Simulation summary

PBEsol gives Ag2GeSeTe2 [Cmc21, orthorhombic] a lowest Γ-point phonon frequency excluding acoustic modes (imaginary reported as negative) of 21.24 cm⁻¹. PBEsol predicts that GePd5Sb [P4/mmm, tetragonal] has a density of states within about 0.2 eV of the Fermi energy of 0.369 states/eV per atom, a G_H of 51.03 GPa, a VRH-averaged elastic modulus E of 139.4 GPa, a C11 of 225.9 GPa, a C12 of 157.5 GPa and a C13 of 139.4 GPa. r2SCAN gives AgO3Ta [C2/m, monoclinic] (biaxially strained by +0.8% in the (010) plane) a lowest Γ-point phonon frequency excluding acoustic modes (imaginary reported as negative) of 35.42 cm⁻¹, a mean electronic dielectric constant ε_∞ of 4.678 and a polarization-averaged long-wavelength refractive index of 2.163. r2SCAN gives BaGe3Zn [I4mm, tetragonal] (remark: doubtful) an intraband plasma frequency ω_p (E ∥ c) of 1.950 eV and a ρ × λ parallel to the c axis of 80.57 10⁻¹⁶ Ω m². In the lab, NiSi (Pnma) shows a volume of 12.10 Å³/atom (diffraction). SevenNet-l3i5 (machine-learned potential) gives MnP-type NiSi [Pnma] an atomic volume of 12 Å^3/atom. PET-OMat-S (machine-learned potential) gives BaIrNiO6Sr [F-43m, cubic] a lowest Γ-point phonon frequency excluding acoustic modes (imaginary reported as negative) of -102.9 cm⁻¹. HISS predicts that HfNi3 [Pm-3m, cubic] has a calculated bandgap energy of 0.0 eV. PBEsol predicts that C3Si3Sn2 [Pm, monoclinic] (remark: without LO-TO splitting) has a highest optical phonon frequency at Γ of 1022 cm⁻¹. HSE12s predicts that ordered W1.5Mo0.5Ru [P4/mmm, tetragonal] (remark: doubtful: the cell is unstable against strain in DFT) has a C11 of 313.2 GPa, a C12 of 388.5 GPa, a C13 of 270.7 GPa, a C33 of 465.6 GPa and a C44 of 161.9 GPa. AM05 predicts that AgCu2Mg3 [P-3m1, trigonal] has a density of states within about 0.2 eV of the Fermi energy of 0.304 states/eV per atom. PET-OMat-S (machine-learned potential) predicts that CuMg4Rh [I422, tetragonal] (sheared by +4.5% between the [110] and [001] axes) (remark: without LO-TO splitting) has a highest optical phonon frequency at Γ of 288 cm⁻¹. PBEsol+D3(BJ) gives Sr2AuAs [Fm-3m] an atomic volume of 25 Å^3/atom. Experiment gives FePt3 (Pm-3m) a = 3.866 Å (isoferroplatinum) and a density of 18.41 g/cm³ (isoferroplatinum, calculated from X-ray cell). r2SCAN gives L12 FePt3 an a-axis length of 3.889 Å, a volumetric mass density of 18.09 g/cm^3, a mean nearest-neighbour distance of 2.750 Å and a mean interatomic distance between platinum and its 12 nearest neighbouring atoms of 2.750 Å. HSE06 gives AgCuGeTe4Zn [I-4, tetragonal] a formation energy from the elements of -0.3 eV/atom. HSE06 gives F6FeV [R-3, rhombohedral] a largest atomic spin magnetic moment of 4.279 μ_B. r2SCAN gives Pb3Si3Sn2 [Cmm2, orthorhombic] (biaxially strained by -0.5% in the (001) plane) a longest center-to-vertex distance in the Si coordination polyhedron of 2.712 Å and an out-of-plane strain ε_⊥ for the (001) orientation of 0.456 %. r²SCAN+rVV10 gives Pb3S4Sr [R-3m, rhombohedral] (-1% uniaxial strain parallel to [1-100]) an atomic volume of 26 Å^3/atom. PBEsol gives Fe5Ga [C2/m, monoclinic] (+1.6% uniaxial strain parallel to [010]) a density of states within about 0.2 eV of the Fermi energy of 0.643 states/eV per atom, a spin polarization P close to the Fermi level of 7.36 %, a largest atomic spin magnetic moment of 2.294 μ_B, an elastic strain energy of 1.979 meV per atom and a uniaxial tensile stress (negative in compression) of 3.673 GPa. HSE06 predicts that CuTa5 [C2/m, monoclinic] has a formation energy from the elements of 0.1 eV/atom. PBEsol predicts that BiCsF6Zn [P312, trigonal] (biaxially strained by -1.5% in the (10-10) plane) has an atomic volume of 20 Å^3/atom. PBEsol gives CdMg2Se6Zn3 [P1, triclinic] a conduction-band effective mass of 0.13 m₀. PBEsol predicts that Ga5Sr [P6/mmm, hexagonal] has an ab-plane ρ × λ of 8.354 10⁻¹⁶ Ω m², a ρ × λ parallel to the c axis of 18.87 10⁻¹⁶ Ω m², a Poisson's ratio (Hill) of 0.319, an aggregate compressional wave velocity V_P of 3.564 km s⁻¹, a v_t (polycrystal) of 1.836 km s⁻¹ and an elastic Debye temperature θ_D of 224.5 K. PBEsol gives Na2Mg2SbAs [P4mm] (1 + 1 superlattice) a formation energy from the elements of -0.5 eV/atom. r2SCAN gives LuZrN2 [R-3m] an ab-plane ρ × λ of 11.17 10⁻¹⁶ Ω m² and a ρ × λ parallel to the c axis of 11.20 10⁻¹⁶ Ω m².